Compound & Symmetry & System & experimental value & Theory & Mean atomic volume [Å^3/atom] \\
\hline
B2 RhGa & Pm-3m & - & volume 13.55 Å³/atom (diffraction) & TM & 13.6 \\
MgZnHgCl6 & Cm & - & - & rVV10 & 23.5 \\
YAl & Pm-3m & - & - & PBEsol & 22.6 \\
CdHg4SeTe4 & R3m, No. 160 & +4.5% biaxial strain in the (11-20) plane & - & HSE06 & 36.1 \\